Calculated properties

DFT-PBEsol run on orthorhombic LaYO3 (space group Pnma), Lu substituting for La, 1 in 8 finished: length of lattice vector a = 6.019 Å, length of lattice vector b = 8.454 Å, c = 5.808 Å, doped-site bond distance d_avg, averaged over the 6 nearest neighbours = 2.355 Å, volume change per atom = -1.179 %
DFT-r2SCAN run on Hg3ZnSTe3 (space group R3m), substitutional In on the Zn site, 1 in 4 finished: length of lattice vector a = 9.004 Å, c = 10.89 Å, average distance from the dopant atom to the nearest neighboring atom = 2.519 Å, volume change per atom = 2.260 %
r2SCAN+D3(BJ) run on Ga5Al3Se7S (space group P3m1) finished: length of lattice vector a = 7.460 Å, c = 32.24 Å
DFT-r2SCAN run on MoPt3Ni3 (space group P63/m), Zn substituting for Ni, 1 in 12 finished: length of lattice vector a = 7.069 Å, c = 4.339 Å, doped-site bond distance d_avg, averaged over the 12 nearest neighbours = 2.668 Å, volume change per atom = 0.844 %
DFT-r2SCAN run on Y2S2Se (space group Immm), substitutional As on the S site, 1 in 14 finished: length of lattice vector a = 4.027 Å, length of lattice vector b = 5.410 Å, c = 12.76 Å, doped-site bond distance d_avg, averaged over the 4 nearest neighbours = 2.892 Å, volume change per atom = 0.489 %
DFT-r2SCAN run on Ba2InGa3Ge4 (space group P-4m2), Cd substituting for In, 1 in 4 finished: length of lattice vector a = 4.863 Å, c = 10.11 Å, doped-site bond distance d_avg, averaged over the 4 nearest neighbours = 2.769 Å, volume change per atom = -0.524 %
DFT-HSE06 run on CsNaTiO3 (space group Cmcm), substitutional Br on the O site (6-fold site), 1 in 24 finished: length of lattice vector a = 6.015 Å, length of lattice vector b = 12.68 Å, c = 5.601 Å, average distance from the dopant atom to the nearest neighboring atom = 2.939 Å, volume change per atom = 11.55 %
DFT-r2SCAN run on Sc2CoSi2 (space group P4/mbm) finished: length of lattice vector a = 6.138 Å, c = 4.183 Å
DFT-PBEsol run on CaPd3Si2 (space group Imm2), As substituting for Si (site 2 of 2), 1 in 12 finished: length of lattice vector a = 7.144 Å, length of lattice vector b = 9.887 Å, c = 5.641 Å, volume change per atom = 0.890 %
r2SCAN+D3(BJ) run on β-InSe finished: length of lattice vector a = 4.021 Å, c = 16.95 Å; vs observed: a = 4, c = 16.62 Å (powder, X-ray diffraction)
DFT-r2SCAN run on Al2MnWO8 (space group Cmmm), substitutional Mg on the Al site, 1 in 4 finished: length of lattice vector a = 6.229 Å, length of lattice vector b = 6.499 Å, c = 5.803 Å, doped-site bond distance d_avg, averaged over the 6 nearest neighbours = 2.027 Å, volume change per atom = 1.953 %
DFT-r2SCAN run on Ti3AlC2 (space group P63/mmc), substitutional Sb on the Ti site (3-fold site), 1 in 24 finished: length of lattice vector a = 3.075 Å, c = 18.68 Å, doped-site bond distance d_avg, averaged over the 3 nearest neighbours = 2.299 Å, volume change per atom = 0.653 %
DFT-r2SCAN run on chalcopyrite MgSiP2 (space group I-42d), Be substituting for Mg, 1 in 10 finished: length of lattice vector a = 5.638 Å, c = 10.30 Å, doped-site bond distance d_avg, averaged over the 4 nearest neighbours = 2.288 Å, volume change per atom = -1.943 %
DFT-r2SCAN run on Mg3RhPd2Ga3 (space group P-62m), Cu substituting for Mg, 1 in 9 finished: length of lattice vector a = 7.258 Å, c = 3.104 Å, doped-site bond distance d_avg, averaged over the 13 nearest neighbours = 2.837 Å, volume change per atom = -1.555 %
DFT-PBEsol run on SrMg2Ir2, slab model of the (100) surface, about 11 Å thick (on the ordered crystal's own axes) finished: length of lattice vector a = 4.369 Å, length of lattice vector b = 10.93 Å, average nearest-neighbor distance = 2.636 Å, height difference Δz between the highest and lowest atoms = 8.910 Å
DFT-PBEsol run on Fe3Sn, (10-10) film, about 9 Å thick finished: length of lattice vector a = 4.253 Å, length of lattice vector b = 5.352 Å, average nearest-neighbor distance = 2.452 Å, height difference Δz between the highest and lowest atoms = 7.933 Å